{"formula": "HfZr₃Se₄Te₄", "sg": "Cm", "case": "substitutional antimony on the tellurium site (Sb_Te) (site 4 of 4), 12.5% Sb doping", "xc": "r2SCAN+SOC", "D(E) averaged from about 0.4 eV below to about 0.4 eV above EF [states/eV per atom]": 0.224}
{"formula": "NiBiF₅", "sg": "C2/c", "xc": "DFT (PBEsol)", "remark": "not the ground state", "calculated largest spacing between adjacent energy levels near the Fermi level [eV]": 0.956, "calculated highest occupied to lowest unoccupied eigenvalue gap [eV]": 0.956}
{"formula": "RbTl₂TaSe₄", "sg": "I4̄2m", "xc": "HSE06 hybrid DFT", "strong-absorption onset (α = 10 μm⁻¹) [eV]": 3.380, "reflectivity at 589 nm [%]": 20.42, "refractive index n (λ = 589 nm)": 2.649, "imaginary part of the refractive index at 589 nm": 0.000, "refractive index n (λ = 193 nm)": 1.865, "imaginary part of the refractive index at 193 nm": 1.659}
{"formula": "VCo₂NiSi₅", "sg": "P3m1", "case": "substitutional indium on the silicon site (In_Si) (site 1 of 5), on 1 of 20 sublattice sites", "xc": "SevenNet-l3i5 (machine-learned potential)", "ΔE_sub [eV]": 2.09}
{"formula": "Sr2O5I", "sg": "C2", "xc": "SevenNet-0 (machine-learned potential)", "average volume per atom [Å³/atom]": 18.8}
{"formula": "SrPtIn", "sg": "P-62m", "case": "(10-10) surface, 6.6 Å film", "xc": "HSE06 hybrid DFT", "remark": "doubtful: it includes the strain energy of another functional's geometry", "surface energy σ [J/m2]": 0.75}
{"formula": "PtS", "sg": "P42/mmc", "experiment": "volume 18.36 Å³/atom (diffraction)", "xc": "DFT (PBEsol)", "average volume per atom [Å³/atom]": 18.3}
{"formula": "2H-barium nickel trioxide", "case": "(112̄0) slab, 8.4 Å thin film", "xc": "r2SCAN+rVV10", "electron affinity [eV]": 4.28}
{"formula": "hexagonal InGaO₃", "sg": "P6₃/mmc", "case": "substitutional molybdenum on the indium site (Mo_In), on 1 of 6 sublattice sites", "xc": "r2SCAN meta-GGA", "total magnetic moment per cell [μB]": 2.961}
{"formula": "Ba₃Sc₄O₉", "sg": "R3̄m", "case": "substitutional manganese on the scandium site (Mn_Sc) (site 2 of 2), on 1 of 12 sublattice sites", "xc": "r2SCAN meta-GGA", "ΔE_sub [eV]": 4.45}
{"formula": "Chevrel-phase SrMo₆Se₈", "case": "substitutional chlorine on the selenium site (Cl_Se) (3-fold site), on 1 of 16 sublattice sites", "xc": "HSE06 hybrid DFT", "ΔE_sub [eV]": -0.77}
{"formula": "AuGaSe₂", "sg": "P4₂/m", "case": "neutral gold on the selenium site (Au_Se), 32-atom cell, μi = μi(pure element)", "xc": "r2SCAN meta-GGA", "formation energy E_f [eV]": 2.56}
{"formula": "Sn₇Ge₉", "sg": "P3m1", "xc": "r2SCAN meta-GGA", "unit-cell parameter a [Å]": 4.280, "unit cell dimension c [Å]": 28.32}
{"formula": "Cs₄AsP₅", "sg": "Cm", "xc": "HSE06 hybrid DFT", "mass per unit volume [g/cc]": 3.378, "mean nearest-neighbour distance [Å]": 2.753, "unit-cell parameter a [Å]": 9.555, "b-axis lattice constant [Å]": 10.18, "unit cell dimension c [Å]": 9.025, "conventional-cell β [degrees]": 121.4}
{"formula": "LaZn₄", "sg": "Cmcm", "case": "(100) slab, 6.2 Å thin film", "xc": "DFT (PBEsol)", "remark": "doubtful", "D(E) averaged from about 0.2 eV below to about 0.2 eV above EF [states/eV per atom]": 0.751}
{"formula": "ZrFe2Si", "sg": "Fm-3m", "case": "neutral Zr vacancy, 32-atom cell, from the pure elements", "xc": "OFR2", "remark": "doubtful: it includes the strain energy of another functional's geometry", "formation energy E_f [eV]": 4.57}
{"formula": "LuHCl", "case": "neutral hydrogen vacancy defect (v_H) in a sheet, 24 atoms per supercell", "xc": "HSE06 hybrid DFT", "remark": "doubtful", "WF [eV]": 3.68}
{"formula": "ScAuSnS₂Se", "sg": "Cmcm", "case": "(010) slab, 21.0 Å thin film", "xc": "DFT (PBEsol)", "IP [eV]": 4.71}
{"formula": "BaAu₃Ge", "sg": "I4mm", "case": "(100) slab, 11.9 Å thin film", "xc": "r2SCAN+SOC", "D(E) averaged from about 0.2 eV below to about 0.2 eV above EF [states/eV per atom]": 0.385}
{"formula": "Zr4MnRh3", "sg": "P4/mmm", "case": "(110) surface, 9.1 Å film", "xc": "HSE06 hybrid DFT", "WF [eV]": 3.99}
{"formula": "Fe₆Ga", "sg": "R3̄m", "case": "(0001) slab, 11.4 Å thin film", "xc": "DFT (PBEsol)", "D(E) averaged from about 0.2 eV below to about 0.2 eV above EF [states/eV per atom]": 1.018, "spin polarization ratio near the Fermi energy [%]": -20.59, "largest local magnetic moment (spin contribution) [μB]": 2.927}
{"formula": "Ta₂Mo₃", "sg": "I4/mmm", "case": "neutral molybdenum on the tantalum site (Mo_Ta), 25 atoms per supercell", "xc": "DFT (PBEsol)", "D(E) averaged from about 0.4 eV below to about 0.4 eV above EF [states/eV per atom]": 0.514}
{"formula": "Ta3MnRu2", "sg": "P4/mmm", "case": "(110) surface, 8.6 Å film", "xc": "r2SCAN meta-GGA", "surface energy σ [J/m2]": 2.65}
{"formula": "TaNb₂Si₆", "sg": "C222", "case": "(001) slab, 19.7 Å thin film", "xc": "r2SCAN meta-GGA", "WF [eV]": 4.09}
{"formula": "VCr₃Pt₁₂", "sg": "Im3̄m", "xc": "DFT (PBEsol)", "ΔE_mix vs. Pm3̄m VPt₃ and Pm3̄m CrPt₃ [meV atom⁻¹]": -14.39, "VRH shear modulus G [GPa]": 122.3, "Hill-averaged Young's modulus [GPa]": 318.5, "highest zone-center phonon frequency of the computed cell [cm⁻¹]": 219.0, "polycrystalline Poisson's ratio ν (Hill average)": 0.302, "aggregate compressional wave velocity VP [km/s]": 4.847}
{"formula": "Nb5Si3", "sg": "P63/mcm", "case": "Mn substituting for Si, 1 in 12", "xc": "DFT (PBEsol)", "ΔE_sub [eV]": 2.06}
{"formula": "HfCoSi₂", "sg": "Cmcm", "xc": "r2SCAN meta-GGA", "D(E) averaged from about 0.2 eV below to about 0.2 eV above EF [states/eV per atom]": 0.377}
{"formula": "Ni₃GeSi", "case": "(11-20) film, roughly 8 angstroms thick, using the ordered phase's crystallographic axes", "xc": "DFT (PBEsol)", "WF [eV]": 4.96}
{"formula": "Nb₄ZnSnC₂", "sg": "P6̄m2", "case": "substitutional copper on the zinc site (Cu_Zn), on 1 of 4 sublattice sites", "xc": "DFT (PBEsol)", "D(E) averaged from about 0.4 eV below to about 0.4 eV above EF [states/eV per atom]": 0.496}
{"formula": "RuPt₂Ni₂Al₅", "sg": "P4mm", "case": "(110) slab, 4.2 Å thin film", "xc": "PBEsol+DMFT", "long-time d-shell moment in the paramagnet (maximum over sites) [μB]": 0.166, "maximum short-time (τ = 0) d-shell moment [μB]": 1.415, "quasi-particle mass in units of the bare band mass": 1.161}
{"formula": "Li2TeI6", "sg": "R-3", "xc": "HSE06+D3", "unit-cell parameter a [Å]": 7.290, "unit cell dimension c [Å]": 21.03, "mass per unit volume [g/cc]": 4.647, "mean nearest-neighbour distance [Å]": 2.941, "average layer-to-layer distance [Å]": 7.009}
{"formula": "SrPtZn", "sg": "Pnma", "case": "substitutional palladium on the platinum site (Pd_Pt), on 1 of 8 sublattice sites", "xc": "HSEsol", "D(E) averaged from about 0.4 eV below to about 0.4 eV above EF [states/eV per atom]": 0.280}